Calculated properties

r2SCAN meta-GGA run on tetragonal TiNiCu2 intermetallic (#139) finished: volume = 12.2 Å³ per atom
r2SCAN meta-GGA run on rhombohedral barium lead oxide BaPbO3 (#167) finished: volume = 15.8 Å³ per atom; vs expt.: BaPbO3 (C2/m): volume = 15.47 Å³/atom (diffraction)
r2SCAN meta-GGA run on tetragonal Hf2ReIr intermetallic (#123) finished: volume = 17.3 Å³ per atom
r2SCAN meta-GGA run on cubic nickel gallium silicide Ni16GaSi31 (#217) finished: volume = 13.0 Å³ per atom
r2SCAN meta-GGA run on orthorhombic RhInSn intermetallic (#69) finished: volume = 19.8 Å³ per atom
r2SCAN+D4 run on tetragonal Au1 O4 P1 (#85) finished: volume = 13.5 Å³ per atom
r2SCAN+rVV10 run on rhombohedral Al1 As1 Ga1 Sb1 (#160) finished: volume = 25.8 Å³ per atom
DFT (PBEsol) run on triclinic Cs1 Hf2 In1 O12 Rb3 Sb1 Zr1 (#1) finished: volume = 17.1 Å³ per atom